{"formula": "iron mononitride", "sg": "I4/mmm", "xc": "DFT-PBEsol", "bulk modulus K [GPa]": 250, "measured": "FeN (P63/mmc): bulk modulus 185 GPa (single crystal, single-crystal synchrotron XRD in a diamond anvil cell)"}
{"formula": "Fe2PtCo3Ir2", "sg": "Pmmm", "xc": "MACE-MPA-0 (machine-learned potential)", "bulk modulus K [GPa]": 210}
{"formula": "MgZr3Ir2NiIn2", "sg": "Amm2", "xc": "SevenNet-0 (machine-learned potential)", "remark": "doubtful: it relaxed to a cell whose proportions differ from the given one's by over 8%", "bulk modulus K [GPa]": 117}
{"formula": "ReCoIn", "sg": "I4mm", "xc": "DFT (LDA)", "bulk modulus K [GPa]": 210}
{"formula": "AuIn3P2Te2", "sg": "P-4m2", "xc": "DFT-PBEsol", "bulk modulus K [GPa]": 58}
{"formula": "SrCu2GeSe4", "sg": "P3221", "xc": "MACE-MPA-0+D3(BJ) (machine-learned potential)", "bulk modulus K [GPa]": 50}
{"formula": "CdInAsTe", "sg": "R3m", "xc": "DFT (LDA)", "bulk modulus K [GPa]": 55}
{"formula": "Ba2SrI6", "sg": "P-62m", "xc": "SevenNet-l3i5 (machine-learned potential)", "bulk modulus K [GPa]": 23}
{"formula": "CdPtAu6", "sg": "I4/mmm", "xc": "DFT (r2SCAN)", "bulk modulus K [GPa]": 153}
{"formula": "CaI2", "sg": "Pnma", "xc": "hybrid DFT (HSE06)", "bulk modulus K [GPa]": 10}
{"formula": "Rb2GeH5F", "sg": "I4mm", "xc": "hybrid DFT (HSE06)", "bulk modulus K [GPa]": 16}
{"formula": "GaAsS4", "sg": "I-4", "xc": "HISS+SOC", "bulk modulus K [GPa]": 23}
{"formula": "ordered GaInSe1.5Te1.5", "sg": "P2/m", "xc": "r2SCAN+D3(BJ)", "bulk modulus K [GPa]": 32}
{"formula": "ScPdGa", "sg": "Pnma", "xc": "DFT-PBEsol", "bulk modulus K [GPa]": 118}
{"formula": "Fe3PdNi12", "sg": "P4/mmm", "xc": "DFT-PBEsol", "bulk modulus K [GPa]": 223}
{"formula": "CsYO2", "sg": "P63/mmc", "case": "at 10 GPa", "xc": "PET-MAD-S 1.6 (machine-learned potential)", "bulk modulus K [GPa]": 123}
{"formula": "Mg4La4BiSb3O2", "sg": "Amm2", "xc": "DFT (r2SCAN)", "bulk modulus K [GPa]": 70}
{"formula": "tin diselenide", "sg": "R-3m", "xc": "rev-vdW-DF2", "bulk modulus K [GPa]": 28}
{"formula": "Ag7Cu", "sg": "I4/mmm", "xc": "SevenNet-l3i5 (machine-learned potential)", "bulk modulus K [GPa]": 98}
{"formula": "Mg7NiO8", "sg": "P4/mmm", "xc": "SevenNet-l3i5 (machine-learned potential)", "bulk modulus K [GPa]": 155}
{"formula": "Y2AuZn3", "sg": "P4mm", "xc": "HSE12", "bulk modulus K [GPa]": 69}
{"formula": "WFeCo6", "sg": "P4/mmm", "xc": "MACE-MPA-0 (machine-learned potential)", "remark": "not the ground state", "bulk modulus K [GPa]": 193}
{"formula": "RbZnCrF6", "sg": "P312", "xc": "DFT-PBEsol", "bulk modulus K [GPa]": 39}
{"formula": "CsMgZn3As3", "sg": "Pmm2", "xc": "PET-MAD-S 1.6 (machine-learned potential)", "bulk modulus K [GPa]": 35}
{"formula": "Th2NAsO", "sg": "P1", "xc": "DFT-PBEsol", "bulk modulus K [GPa]": 137}
{"formula": "Hf4Fe3Co", "sg": "Pmmm", "xc": "SevenNet-l3i5 (machine-learned potential)", "bulk modulus K [GPa]": 173}
{"formula": "Co2MnNi6", "sg": "C2/m", "xc": "MACE-MPA-0 (machine-learned potential)", "bulk modulus K [GPa]": 188}
{"formula": "Cd3Mg2Se3TeS", "sg": "Cm", "xc": "PET-OMat-S (machine-learned potential)", "bulk modulus K [GPa]": 43}
{"formula": "Li4NpO5", "sg": "I4/m", "xc": "BEEF-vdW", "bulk modulus K [GPa]": 81}
{"formula": "ordered Ga0.25Al0.75Sb0.25P0.25As0.5", "sg": "Imm2", "case": "Imm2-ordered, unlike-pair fraction 100%", "xc": "DFT-PBEsol", "bulk modulus K [GPa]": 69}
{"formula": "Ba2CaTe3", "sg": "P-3m1", "xc": "vdW-DF-cx", "bulk modulus K [GPa]": 34}
{"formula": "cubic double perovskite barium magnesium tungstate", "xc": "DFT (r2SCAN)", "bulk modulus K [GPa]": 137, "measured": "bulk modulus 137 GPa (powder, high-pressure equation of state)"}